Fe1 O6 Sn2 Zn1 [R3, No. 146] was studied in SevenNet-l3i5 (machine-learned potential), where its lowest optical phonon at the zone centre (negative if imaginary) equals 97.17 cm⁻¹. Within DFT (r2SCAN), Ga1 In1 S4 Zn1 [I-4, No. 82] is found to have a lowest optical phonon at the zone centre (negative if imaginary) of 91.58 cm⁻¹, a mean electronic relative permittivity of 5.538, a long-wavelength refractive index (mean over directions) of 2.353 and a birefringence (extraordinary less ordinary index) of -0.032. C1 Si2 Sn5 [P3m1, No. 156] was studied in PET-OMAD-S (machine-learned potential), where its lowest optical phonon at the zone centre (negative if imaginary) equals 25.93 cm⁻¹. Cd4 Ge3 Si1 Sr4 [I4mm, No. 107] was studied in SevenNet-0 (machine-learned potential), where its lowest optical phonon at the zone centre (negative if imaginary) equals 42.11 cm⁻¹. B1 Be2 F2 Fr1 O3 [R32, No. 155] (-2% biaxial strain in the (0001) plane) was studied in DFT (PBEsol), where its lowest optical phonon at the zone centre (negative if imaginary) equals 54.86 cm⁻¹, its mean electronic relative permittivity equals 2.424, its long-wavelength refractive index (mean over directions) equals 1.557 and its birefringence (extraordinary less ordinary index) equals -0.060. Within DFT (PBEsol), Ga3 La1 Sc2 [P4/mmm, No. 123] (+1.6% biaxial strain in the (001) plane, other dimensions held) is found to have a lowest optical phonon at the zone centre (negative if imaginary) of 74.33 cm⁻¹. Ba1 C1 F1 O3 Rb1 [P-6m2, No. 187] was studied in DFT (PBEsol), where its lowest optical phonon at the zone centre (negative if imaginary) equals 21.94 cm⁻¹, its mean electronic relative permittivity equals 2.449, its long-wavelength refractive index (mean over directions) equals 1.565 and its birefringence (extraordinary less ordinary index) equals -0.116. Cu1 Ge2 Mn1 Y1 [I-4m2, No. 119] (-1.5% uniaxial strain along [110]) was studied in DFT (r2SCAN), where its lowest optical phonon at the zone centre (negative if imaginary) equals 94.71 cm⁻¹. Within MACE-MPA-0 (machine-learned potential), Ag1 Al5 [P1, No. 1] is found to have a lowest optical phonon at the zone centre (negative if imaginary) of 64.77 cm⁻¹. CsAcF4 [P4/mmm] (+1% uniaxial strain along [001]) was studied in DFT (PBEsol), where its lowest optical phonon at the zone centre (negative if imaginary) equals 61.00 cm⁻¹, its mean electronic relative permittivity equals 2.393, its long-wavelength refractive index (mean over directions) equals 1.547 and its birefringence (extraordinary less ordinary index) equals -0.009. Within DFT (r2SCAN), Co1 Cu1 Pd8 [Cmmm, No. 65] is found to have a lowest optical phonon at the zone centre (negative if imaginary) of 84.77 cm⁻¹. When CuAlO2 (R-3m) is measured, the electronic permittivity is 5.1 (single crystal, in the basal plane, fit to refractive-index dispersion from interference fringes). Within DFT (PBEsol), delafossite CuAlO2 [R-3m, No. 166] is found to have a lowest optical phonon at the zone centre (negative if imaginary) of 152.2 cm⁻¹, a mean electronic relative permittivity of 5.653, a long-wavelength refractive index (mean over directions) of 2.377 and a birefringence (extraordinary less ordinary index) of -0.347.